Simulation summary

the sodium zinc gallium telluride NaZn2GaTe4 (I-42m, no. 121) was studied in r²SCAN+rVV10, where its calculated Eg (direct) equals 1.53 eV.
CsRbNaPO4 (P21/m) was studied in HSE06, where its calculated Eg (direct) equals 5.95 eV.
KScTe2 (R3m) was studied in HSE06, where its calculated Eg (direct) equals 2.20 eV.
Within HSE06, sodium bismuth sulfide (Fd-3m, no. 227) is found to have a calculated Eg (direct) of 2.59 eV. In the lab, NaBiS2 (alloy, Fm-3m) shows a band gap of 1.4 eV (nanostructure, optical absorption).
the magnesium hafnium oxide Mg6HfO8 (Fm-3m, no. 225) was studied in HSE06, where its calculated Eg (direct) equals 6.23 eV.
the calcium indium chloride CaInCl3 (R-3, no. 148) was studied in HSE06, where its calculated Eg (direct) equals 4.47 eV.
Na2Ba2UO2S4 (P-1, no. 2) was studied in HSE06, where its calculated Eg (direct) equals 2.62 eV.
cesium hexafluoroaurate (R-3, no. 148) was studied in HSE06, where its calculated Eg (direct) equals 4.58 eV.